Calculated properties

In2Te2ClBr (Cm) | rVV10 | bulk modulus 17 GPa
rhombohedral Ba$_{4}$SbO$_{6}$ (No. 167) | GGA-PBEsol | lowest optical phonon at the zone centre (negative if imaginary) -434.3 cm⁻¹
tetragonal SrSnO3 (I4/mcm), -3.6% uniaxial strain along [110], other dimensions held | r²SCAN | electron effective mass 0.32 electron masses
tetragonal TaMn$_{2}$Ga intermetallic (No. 123), biaxial ε$_{∥}$ = +2.4%, (001) plane | vdW-DF-cx | magnetic moment 0.49 μB per atom
orthorhombic PdZn intermetallic (No. 59) | SevenNet-l3i5 (machine-learned potential) | volume 15.0 Å³ per atom; vs lab value: PdZn (P4/mmm): volume = 14.06 Å³/atom (diffraction)
rhombohedral manganese zirconium fluoride (MnZrF$_{6}$) (No. 148) | GGA-PBEsol | lowest optical phonon at the zone centre (negative if imaginary) 18.78 cm⁻¹
PtMoSe4 (C2/m) | SCAN+rVV10 | calculated band gap 0.00 eV
trigonal Ga$_{5}$Al$_{3}$Se$_{5}$S$_{3}$ (No. 156), +1.5% axial strain in the [1$\bar{1}$00] direction | HSE06+D3 | volume 24.2 Å³ per atom
trigonal Cd$_{4}$Zn$_{2}$Se$_{5}$Te (No. 156) | Stillinger-Weber (force field) | lowest optical phonon at the zone centre (negative if imaginary) 30.87 cm⁻¹
tetragonal Ge$_{2}$Si (No. 140) | MACE-MPA-0 (machine-learned potential) | formation energy 0.40 eV per atom
cubic magnesium ruthenium hydride (Mg$_{2}$RuH$_{6}$) (No. 225), at 12 gigapascals | WC | electron effective mass 0.70 electron masses
hexagonal copper palladium bismuth antimonide (Cu$_{6}$Pd$_{2}$BiSb) (No. 187) | PBEsol+DMFT | largest lasting moment of a d shell in the paramagnet 0.007 μB | largest instantaneous moment of a d shell 0.594 μB | mass enhancement of the quasiparticles 1.008
rhombohedral sodium chromium oxide (Na$_{2}$CrO$_{4}$) (No. 148) | GGA-PBEsol (remark: without LO-TO splitting) | highest zone-center phonon 958 cm⁻¹
orthorhombic V$_{4}$Nb$_{2}$MoWSe$_{16}$ (No. 38) | HSE | calculated band gap 0.00 eV
tetragonal UNi$_{2}$B$_{2}$C (No. 139) | r²SCAN | formation energy -0.46 eV per atom
monoclinic W$_{6}$Si$_{3}$C$_{2}$N (No. 3), biaxial ε$_{∥}$ = -0.5%, (001) plane | r²SCAN | lattice constant a 4.098 Å | lattice constant b 6.107 Å | lattice constant c 6.408 Å | density 13.12 g/cm³ | mean distance to the nearest neighbour 2.268 Å | shortest distance from C to its first shell of neighbours 2.168 Å
triclinic Sc$_{3}$In$_{3}$Sb$_{2}$Se$_{4}$ (No. 2) | PET-OMat-S (machine-learned potential) | bulk modulus 41 GPa
Ti6CoS2 (P-62m) | GGA-PBEsol | formation energy -0.90 eV per atom
rhombohedral calcium hafnium sulfide (CaHfS$_{3}$) (No. 148) | HSE12 | calculated band gap 3.55 eV
monoclinic CoInPd$_{4}$ intermetallic (No. 6) | MACE-MPA-0 (machine-learned potential) (remark: without LO-TO splitting) | highest zone-center phonon 207 cm⁻¹
LiZrPtGa (F-43m) | rSCAN | electron effective mass 1.72 electron masses
trigonal Rh$_{2}$Ni intermetallic (No. 164) | MGGAC | magnetic moment 0.31 μB per atom
orthorhombic Mg$_{5}$MnPt$_{6}$ intermetallic (No. 71) | SevenNet-0 (machine-learned potential) (remark: not the ground state) | volume 15.7 Å³ per atom
monoclinic Ag$_{4}$SnSiS$_{6}$ (No. 8) | PET-OMat-S (machine-learned potential) | volume 23.4 Å³ per atom
hexagonal tungsten nitride (WN) (No. 186) | PET-OMAD-S (machine-learned potential) | volume 11.5 Å³ per atom; vs lab value: WN (P-6m2): volume = 10.23 Å³/atom (diffraction)
tetragonal MnCu$_{2}$Ga intermetallic (No. 123) | HSE (remark: not the ground state; doubtful: it includes the strain energy of another functional's geometry) | energy relative to the Fm-3m structure 77.76 meV/atom
monoclinic Cu$_{2}$CdGeS$_{3}$Se (No. 8) | PET-OMat-S (machine-learned potential) | formation energy -0.40 eV per atom
cubic LuFeZn$_{4}$ intermetallic (No. 216) | HSE | volume 16.2 Å³ per atom
trigonal niobium molybdenum oxide (NbMo$_{2}$O$_{8}$) (No. 164), constrained to the CrMo$_{2}$O$_{8}$ lattice | DFT-LDA | density of states within about 0.4 eV of the Fermi level 0.264 states/eV per atom
Bi2O2S (Pnnm), +1% biaxial strain in the (100) plane | GGA-PBEsol | volume 17.6 Å³ per atom
tetragonal uranium copper silicide (UCu$_{2}$Si$_{2}$) (No. 139) | optB88-vdW | density of states within about 0.2 eV of the Fermi level 1.294 states/eV per atom | spin polarisation near the Fermi level 75.45 % | largest spin moment on one atom 2.166 μB; vs lab value: ordered moment = 2 μB (for U, neutron powder diffraction)
trigonal Nb$_{3}$Si$_{5}$C$_{8}$ (No. 156), at 9 gigapascals | GGA-PBEsol | density of states within about 0.4 eV of the Fermi level 0.353 states/eV per atom